Q: What does SevenNet-l3i5 (machine-learned potential) give for Pb3Au2O5F2 [I4/mmm, no. 139] (remark: doubtful: it relaxed to a cell whose proportions differ from the given one's by over 8%)?
A: The volume is 16.3 Å³/atom.

Task: estimate the PBE result for Mg3NH3 [Pm-3m, no. 221].
Answer: volume 10.8 Å³/atom

In experiments on SiO2 (P3221), the volume is 12.58 Å³/atom (diffraction).
Q: What does PET-OMAD-S+D3(BJ) (machine-learned potential) give for quartz (silicon dioxide) [P3_221, no. 154]?
A: The volume is 12.3 Å³/atom.

In experiments on MnHg (Pm-3m), the volume is 18.38 Å³/atom (diffraction).
Task: estimate the PBEsol result for CsCl-type MnHg [Pm-3m, no. 221].
Answer: volume 16.9 Å³/atom

Q: What does GFN1-xTB (tight binding) give for Ga5AlP2As4 [R3, no. 146] (at 6 GPa)?
A: The volume is 21.3 Å³/atom.

Task: estimate the PET-OMat-S (machine-learned potential) result for CuAl7 [P-6m2, no. 187].
Answer: volume 15.8 Å³/atom

Task: estimate the GFN1-xTB (tight binding) result for niobium disulphide [P6_3/mmc, no. 194].
Answer: volume 15.6 Å³/atom

Task: estimate the LDA result for Si2CSn [R3m] (at 2 GPa).
Answer: volume 15.7 Å³/atom